Bi2InSbS2Te4, sheet by r²SCAN (remark: doubtful) -> conduction band minimum below the vacuum level 4.37 eV
BiInSb2Te6 in Cm, #8, atomically thin sheet, N = 2 layers by PBE+D3(BJ) (remark: doubtful) -> conduction band minimum below the vacuum level 4.52 eV
In2AlNAs2(100) slab in Imm2, #44, 3.8 Å thick film by GGA-PBEsol -> conduction band minimum below the vacuum level 4.18 eV
AlAs, (110)-oriented slab, about 12 Å thick, with phosphorus in place of the outermost arsenic by GGA-PBE -> conduction band minimum below the vacuum level 4.35 eV
theta-Al2O3(001) slab, 5.4 Å thick film by GGA-PBEsol -> conduction band minimum below the vacuum level 3.51 eV [experiment: Al2O3 (phase not stated): electron affinity = 1.92 eV]
Mg2AsCl(11-20) slab in R3m, #160, 6.5 Å thick film by HSE -> conduction band minimum below the vacuum level 3.71 eV
InSe in R3m, #160, atomically thin sheet, N = 3 layers by PBE+D3(BJ) -> conduction band minimum below the vacuum level 4.65 eV [experiment: InSe (layered, R3m): electron affinity = 4.45 eV (few layers)]
ScAlN2(010) slab in C2/m, #12, 7.6 Å thick film by BLYP -> conduction band minimum below the vacuum level 2.60 eV
Bi2Sb2Te3Se3, sheet by HSE -> conduction band minimum below the vacuum level 4.80 eV
Hf2P2S(10-11) slab in P-3m1, #164, 6.2 Å thick film by GGA-PBE -> conduction band minimum below the vacuum level 3.33 eV
PbBr2 in Cmce, sheet, 4 layers by LDA -> conduction band minimum below the vacuum level 4.54 eV
CuPt-ordered InAlP2(11-20) slab, 4.0 Å thick film by HSE06@PBE -> conduction band minimum below the vacuum level 3.40 eV
LaScAl2O6(100) slab in Imm2, #44, 10.7 Å thick film by LDA (remark: doubtful: the cells may differ in a second way, such as a distortion that only some of them made, so their differences needn't come from the stated change) -> conduction band minimum below the vacuum level 2.42 eV
LiPO2H2 in C2/m, #12, atomically thin sheet, N = 2 layers by HSE06@PBE -> conduction band minimum below the vacuum level 0.67 eV
wurtzite ZnSe(10-10) slab in P63mc, #186, 10.3 Å thick film by PBE+U -> conduction band minimum below the vacuum level 3.77 eV [experiment: ZnSe (F-43m): electron affinity = 4.09 eV (approximate value)]
monoclinic As2Se3 in P21/c, sheet, 3 layers by RPBE+D3 -> conduction band minimum below the vacuum level 3.69 eV